{"formula": "Hg2AsI", "sg": "R3m", "xc": "PET-MAD-S 1.6 (machine-learned potential)", "ΔHf [eV atom⁻¹]": -0.16}
{"formula": "rocksalt RbBr", "sg": "Fm-3m", "xc": "PET-OMAD-S (machine-learned potential)", "cell volume per atom [Å^3/atom]": 40.1, "measured": "volume = 40.65 Å³/atom (diffraction)"}
{"formula": "Al2NP", "sg": "P-3m1", "xc": "vdW-DF-cx", "DOS near EF (about ±0.2 eV) [states/eV per atom]": 0.298, "Fermi-surface average of vF [10⁵ m/s]": 9.811}
{"formula": "Co2FeAl", "sg": "P4/mmm", "xc": "r²SCAN", "remark": "doubtful", "DOS near EF (about ±0.2 eV) [states/eV per atom]": 0.254, "spin polarisation in the vicinity of the Fermi level [%]": 34.41}
{"formula": "wurtzite CdSe", "case": "-1.6% biaxial strain in the (0001) plane", "xc": "PW91", "cell volume per atom [Å^3/atom]": 28.8, "measured": "unstrained CdSe (P63mc): volume = 28.05 Å³/atom (diffraction)"}
{"formula": "ZnHfO3", "sg": "R3c", "xc": "SevenNet-0 (machine-learned potential)", "cell volume per atom [Å^3/atom]": 11.8}
{"formula": "MnFePtNi", "sg": "Pmmm", "case": "+1.6% biaxial strain in the (010) plane", "xc": "GGA-PBEsol", "DOS near EF (about ±0.2 eV) [states/eV per atom]": 1.079, "Fermi-surface average of vF [10⁵ m/s]": 2.926, "spin polarisation in the vicinity of the Fermi level [%]": -43.02, "maximum local spin moment [μB]": 3.312}
{"formula": "CoPdPt2Ge2Si2", "sg": "I4mm", "case": "+1.5% biaxial strain in the (001) plane, other dimensions held", "xc": "LAK", "DOS near EF (about ±0.2 eV) [states/eV per atom]": 0.194}